Calculated properties

Compound & Space group & System & Theory & Cell volume per atom [Å^3/atom] & experiment \\
\hline
Ag2CuAl & P3m1 & -0.8% uniaxial strain along [11-20] & EAM (force field) & 16 & - \\
ordered Hg₀.₂₅Zn₀.₇₅Te & No. 156 & -1.5% (112̄0) biaxial strain & PET-MAD-S 1.6 (machine-learned potential) & 30 & - \\
CuHgO2 & P3m1 & - & PBE+D3(BJ) & 14 & - \\
TlNaPb2I6 & P4/mmm & - & PET-MAD-S 1.6 (machine-learned potential) & 50 & - \\
ScGaO₃ & No. 221 & - & GGA-PBE & 13 & - \\
ordered Sn₀.₅Ge₀.₅ & No. 69 & - & LAK & 25 & - \\
K₄Cu₃FeF₁₂ & No. 38 & - & PBE+U & 14 & - \\
BaMn₂P₂ & No. 139 & - & GGA-PBEsol & 18 & - \\
MgGeO2 & Pnma & - & rev-vdW-DF2 & 14 & - \\
NbRh & Pmma & -1% uniaxial strain along [010] & CHGNet 0.3.0 (machine-learned potential) & 16 & unstrained NbRh (Pmma): volume 15.25 Å³/atom (diffraction) \\
LiCaF₃ & No. 63 & - & GGA-PBE & 13 & - \\
cubic perovskite AlBiO₃ & - & - & PET-OMat-S+D3(BJ) (machine-learned potential) & 11 & - \\
ordered Ga₀.₆Al₀.₄Sb & No. 5 & - & r²SCAN & 29 & - \\
chromium mononitride (CrN) & No. 139 & -3% (001) biaxial strain & GGA-PBEsol & 8 & unstrained CrN (Fm-3m): volume 8.92 Å³/atom (diffraction) \\
ordered Cd₀.₅Hg₀.₅Se₀.₅Te₀.₅ & No. 160 & at 3 GPa & GGA-PBE & 31 & - \\
HfTaO₄ & No. 115 & - & revPBE & 11 & - \\
wurtzite aluminum nitride & - & -0.5% (101̄0) biaxial strain & GGA-PBE & 11 & unstrained AlN (P63mc): volume 10.43 Å³/atom (diffraction) \\
HfPtSe₄ & No. 10 & at 6 GPa & PBE+D3(BJ) & 20 & - \\
Li₂MnN₂ & No. 164 & uniaxial [11̄00] strain of +0.75% & r²SCAN & 8 & - \\
VMo₂GeSi₅ & No. 107 & - & GGA-PBE & 14 & - \\
TiGeO₄ & No. 113 & - & SevenNet-l3i5 (machine-learned potential) & 10 & - \\
Cu3TaTe3Se & R3m & -2.4% biaxial strain in the (10-10) plane & GGA-PBEsol & 24 & - \\
Hg2SeTe & P3m1 & - & Stillinger-Weber (force field) & 31 & - \\
Li₂Cr₃NbO₈ & No. 9 & - & PBE+U & 11 & - \\
NiCuAl & F-43m & - & EAM (force field) & 16 & - \\
RbNaGeAs2 & Ima2 & - & GGA-PBE & 33 & - \\
TiYAl₂O₆ & No. 123 & at 20 GPa & GGA-PBEsol & 9 & - \\
GaAl₂F₉ & No. 123 & uniaxial [110] strain of -0.5% & GGA-PBEsol & 13 & - \\
PbSi₂Ge₃ & No. 21 & +3% (010) biaxial strain & GGA-PBE & 26 & - \\
Ti4W2AlSn & R-3m & - & optB86b-vdW & 16 & - \\
layered perovskite Li₂La₂Ti₃O₁₀ & - & -1% (110) biaxial strain & PET-OMat-S (machine-learned potential) & 12 & - \\
ordered Sn₀.₅Ge₀.₁₂₅Si₀.₃₇₅ & No. 25 & - & PET-OMat-S (machine-learned potential) & 28 & - \\